DFT results

| Compound | Symmetry | System | Functional | Average volume per atom [Å^3/atom] | measured |
|---|---|---|---|---|---|
| RuWN | P4/nmm | - | r²SCAN | 11.6 | - |
| B1 strontium oxide | - | - | PBEsol | 16.9 | volume = 14.99 Å³/atom (diffraction) |
| LiGa2 | #225 | - | PBE | 17.9 | - |
| NaTl-type LiGa | - | - | PET-OMat-S (machine-learned potential) | 15.1 | volume = 14.54 Å³/atom (diffraction) |
| CuAl6 | #148 | - | EAM (force field) | 16.0 | - |
| In2AlAs3 | #156 | - | LDA | 25.6 | - |
| TiMoC | #119 | - | PET-MAD-S 1.6 (machine-learned potential) | 12.9 | - |
| MgCdGe2O6 | #146 | - | PBEsol | 10.6 | - |
| Li5Cd2 | R-3m | - | PBEsol | 17.7 | - |
| BeZn2S2Se | P3m1 | +1.5% biaxial strain in the (0001) plane | PBEsol+U | 19.1 | - |
| TaPt2Ga | #225 | - | PBEsol | 15.8 | - |
| HfSiC2 | P-4m2 | -2% uniaxial strain along [100] | PBEsol | 12.8 | - |
| D022 vanadium trialuminide | - | biaxial ε∥ = +2%, (001) plane | PBEsol | 14.9 | - |
| cuprite (cuprous oxide) | - | - | MACE-MPA-0 (machine-learned potential) | 13.2 | volume = 12.97 Å³/atom (diffraction) |
| ZrPt3 | #194 | - | r²SCAN | 16.3 | ZrPt3 (Pm-3m): volume = 15.88 Å³/atom (diffraction) |
| lithium arsenide | #194 | uniaxially strained by +2% along [0001] | RPBE | 17.3 | unstrained Li3As (P63/mmc): volume = 16.27 Å³/atom (diffraction) |